Task: estimate the HSE06 result for BeCd$_{3}$Se$_{4}$ (R3m).
Answer: computed lowest direct bandgap 1.779 eV

Task: estimate the GGA-PBEsol result for BaO2 (Cmcm).
Answer: computed lowest direct bandgap 2.794 eV

Task: estimate the GGA-PBEsol result for Li2PbF6 (P-31m).
Answer: computed lowest direct bandgap 3.230 eV

Task: estimate the DD-RSH-CAM result for SnSr$_{4}$Te$_{5}$ (I4/mmm) (+1.5% uniaxial strain along [001], other dimensions held).
Answer: computed lowest direct bandgap 1.208 eV

Task: estimate the HSE06 result for ordered Sr$_{0.5}$Ca$_{1.5}$SnO$_{4}$ (Pm).
Answer: computed lowest direct bandgap 4.505 eV

Task: estimate the PBEsol+D3 result for ordered In$_{0.4}$Ga$_{0.6}$P (I-4m2) (on the lattice of In2Ga3As5).
Answer: computed lowest direct bandgap 0.419 eV
In experiments on In0.4Ga0.6P (alloy, F-43m), the band gap is 1.85 eV (approximate; 30-35 nm film made by In ion implantation of GaP(111) and annealing).

Task: estimate the sX-LDA result for Al$_{3}$BN$_{2}$P$_{2}$ (P-4m2).
Answer: computed lowest direct bandgap 0.797 eV

Q: What does SOGGA give for BaHfN$_{2}$ (I-42d)?
A: The computed lowest direct bandgap is 2.153 eV.
In the lab, BaHfN2 (P4/nmm) shows a smallest direct gap of 2.18 eV (298 K, diffuse reflectance).

Task: estimate the SCAN result for NaScO2 (R3m).
Answer: computed lowest direct bandgap 5.272 eV

Q: What does HSE06 give for KLuSe2 (P-3m1) (-2% biaxial strain in the (10-10) plane)?
A: The computed lowest direct bandgap is 3.445 eV.

Task: estimate the LDA result for BaMg$_{5}$P$_{4}$ (P-3m1) (+2.25% uniaxial strain along [1-100]).
Answer: computed lowest direct bandgap 1.379 eV

Q: What does HSE06 give for Rb2PdAsP (P21/m) (-2.4% biaxial strain in the (001) plane)?
A: The computed lowest direct bandgap is 1.716 eV.